Simulation summary

AlB3As4 (space group R3m) by PBEsol => N(E) within ~0.2 eV of EF 0.087 states/eV per atom, polycrystalline shear modulus in the Voigt-Reuss-Hill approximation 70.86 GPa, polycrystalline Young's modulus (Hill) 174.6 GPa, elastic stiffness constant C11 202.8 GPa, elastic stiffness constant C12 38.51 GPa, elastic stiffness constant C13 60.09 GPa
BaHOBr (space group P63mc) by r2SCAN (remark: without LO-TO splitting) => highest Γ-point phonon frequency 3750 cm^-1
rutile ruthenium dioxide by r2SCAN+D3(BJ) => atomic volume 10.3 Å^3/atom [measured: volume 10.45 Å³/atom (diffraction)]
AsO (space group P-1) by r2SCAN+D3(BJ) => N(E) within ~0.4 eV of EF 0.069 states/eV per atom, highest phonon frequency at q = 0 for the cell used in the calculation 608.6 cm^-1
BiSbO4 (bismuth antimonate) (space group I4_1/a, tetragonal) by N12 => harmonic average of the effective mass of holes over crystal directions 1.513 m0
Heusler Co2MnGa (space group Fm-3m, cubic), +1.5% uniaxial strain along [111] by HSE06 (remark: doubtful) => wavenumber of the lowest-lying optical phonon at the Brillouin zone centre (negative if imaginary) 166.7 cm^-1
NaAu3TiTe4 (space group P-43m, cubic) by SCAN => me* 0.19 m0
NbW3 (space group P4/mmm) by MACE-MPA-0 (machine-learned potential) (remark: without LO-TO splitting) => highest Γ-point phonon frequency 249 cm^-1